## rhodochrosite (MnCO3) (space group R-3c)
spin-polarised G₀W₀@r2SCAN (with PBE+U's spin-orbit coupling added) results
splitting of the conduction edge between the spins by G0W0 from r2SCAN with spin-orbit coupling: 0.00 eV
band gap by G0W0 from r2SCAN with spin-orbit coupling: 6.34 eV
margin from the conduction edge up to the lowest empty d level by G0W0 from r2SCAN with spin-orbit coupling: 0.00 eV

## TlAg2EuTe4 (space group P4mm, #99)
r2SCAN+rVV10 results
shear modulus: 18 GPa
Young's modulus: 46 GPa

## Na2NiCoO4 (space group P-1)
r2SCAN meta-GGA results
formation energy: -1.49 eV per atom

## lithium iron(III) oxide (space group P4_12_12, #92)
DFT (PBE) results
formation energy: -1.66 eV per atom
experimental value: LiFeO2 (alloy, Fm-3m): formation enthalpy -750.7 kJ/mol (solution calorimetry)